First-principles data

CsRbK2Sr4Bi4 (I4mm), -1.6% biaxial strain in the (001) plane / HSE06 hybrid DFT / strong optical absorption onset E_onset at 10 μm⁻¹: 2.141 eV / R(589 nm): 28.56 % / RI at 589 nm: 3.231 / optical constant k at λ = 589 nm: 0.438 / RI at 193 nm: 1.099 / optical constant k at λ = 193 nm: 1.069
ordered In0.625Ga0.375As0.625Sb0.375 (R3m), (0001) in-plane biaxial strain of -2.4% / CHGNet 0.3.0+D3(BJ) (machine-learned potential) (remark: doubtful: it relaxed to a cell whose proportions differ from the given one's by over 8%) / mean atomic volume: 27.3 Å^3/atom
ZrCo5 (F-43m), -1.2% uniaxial strain along [111] / HSE06 hybrid DFT / theoretical E_gap: 0.00 eV
TeO3 (Ama2) / r2SCAN+D3(BJ) / theoretical E_gap: 1.15 eV; vs experiment: TeO3 (R-3c): optical gap = 3.1 eV (at an unstated temperature, by diffuse reflectance)
CoAl6Ge2 (P-62m), P-62m order with 50% unlike pairs / GGA-PBEsol / mean atomic volume: 15.7 Å^3/atom
AgMg5 (I4/mcm), on the lattice of AgCd5 / GGA-PBEsol / density of states N(E) averaged over approximately EF ± 0.4 eV: 0.386 states/eV per atom
Ni3PtFe3Mn (Imm2) / r2SCAN meta-GGA / magnetic moment per atom: 1.82 μ_B/atom
CaPtPdGe2 (I-4m2), on the lattice of CaCoPdGe2 / r2SCAN meta-GGA / density of states N(E) averaged over approximately EF ± 0.2 eV: 0.514 states/eV per atom